- Ca3SiO (space group Imma), -0.5% uniaxial strain along [010]: hybrid DFT (HSE06) unit-cell parameter a 6.658 Å, unit cell dimension b 9.366 Å, c lattice constant 6.685 Å, volumetric mass density 2.618 g/cc, mean NN distance 2.507 Å, shortest Si nearest-neighbour distance 3.093 Å [measured: Ca3SiO (Imma): a = 6.67, b = 9.43, c = 6.67 Å (powder X-ray diffraction, on the paper's own axes)]
- Hf6RhSn2 (space group P-62m): DFT (r2SCAN) unit-cell parameter a 7.955 Å, c lattice constant 3.443 Å, volumetric mass density 12.42 g/cc, mean NN distance 2.833 Å
- Ga6PAs5 (space group C2), +2% uniaxial strain along [100]: hybrid DFT (HSE06) first-shell As bond distance (max.) 2.476 Å, average transverse strain -0.494 %
- Ti3MoCo4 (space group R-3m): BEEF-vdW cell volume per atom 13 Å³ per atom